## Ni3B2 [Immm, orthorhombic], under uniaxial strain of +2% in the [001] direction
DFT-HSE06 results
average DOS within approximately ±0.2 eV of the Fermi level: 0.204 states/eV per atom

## BaSr2MgTe4 [P2/m, monoclinic]
DFT-HSE06 results
remark: doubtful: it includes the strain energy of another functional's geometry
formation energy from the elements: -1.64 eV per atom

## CoNi2Ga [P4/mmm], -1% biaxial strain in the (001) plane
DFT-HSE06 results
total magnetic moment per atom: 0.69 μB per atom

## ordered Cs1.5Rb0.5KSb [P3m1, trigonal]
PET-MAD-S 1.6 (machine-learned potential) results
remark: without LO-TO splitting
ω_max(Γ): 113 cm⁻¹

## Zn3SnSe4 [I-42m]
DFT-PBEsol results
calculated band gap E_g: 0.50 eV

## Mg4Pd3Cu [Fmmm, orthorhombic]
DFT-HSE06 results
calculated band gap E_g: 0.00 eV

## RuCoSi4 [R-3m, rhombohedral]
PET-OMat-S (machine-learned potential) results
remark: without LO-TO splitting
ω_max(Γ): 347 cm⁻¹

## W2N (ditungsten nitride) [P-31m, trigonal]
LDA+SOC results
average DOS within approximately ±0.2 eV of the Fermi level: 0.567 states/eV per atom

## dolomite CaMgC2O6
rVV10 results
volume per atom: 10.8 Å³/atom
experiment: volume = 10.67 Å³/atom (diffraction)

## PbO2 [I4/m]
DFT-r2SCAN results
unit-cell parameter a: 11.22 Å
c-axis lattice parameter: 3.388 Å
calculated density: 7.454 g/cm^3
average nearest-neighbor distance: 2.170 Å
experiment: PbO2 (plattnerite, P42/mnm): density = 9.63 g/cm³ (calculated from unit cell)

## Fe7Pt2Pd5 [P4/mmm]
DFT-r2SCAN results
remark: doubtful: it includes the strain energy of another functional's geometry
formation energy from the elements: -0.18 eV per atom

## KAlSe2 [I-42d, tetragonal]
PET-OMAD-S (machine-learned potential) results
remark: without LO-TO splitting
ω_max(Γ): 373 cm⁻¹

## Co4PtNiAl2 [Cmmm, orthorhombic]
PBEsol+DMFT results
largest lasting magnetic moment of any d shell in the paramagnetic regime: 0.610 μB
largest instantaneous d-shell magnetic moment: 1.522 μB
m*/m_band: 1.926

## Ge3Sn8C [P3m1, trigonal], (0001)-plane biaxial strain: +1.5%
DFT-HSE06 results
calculated band gap E_g: 0.00 eV

## Nb8Cd [I4/mmm]
HISS results
volume per atom: 18.2 Å³/atom

## KScRu2O6 [P4/mmm, tetragonal], P = 3 GPa
MACE-MPA-0 (machine-learned potential) results
volume per atom: 11.9 Å³/atom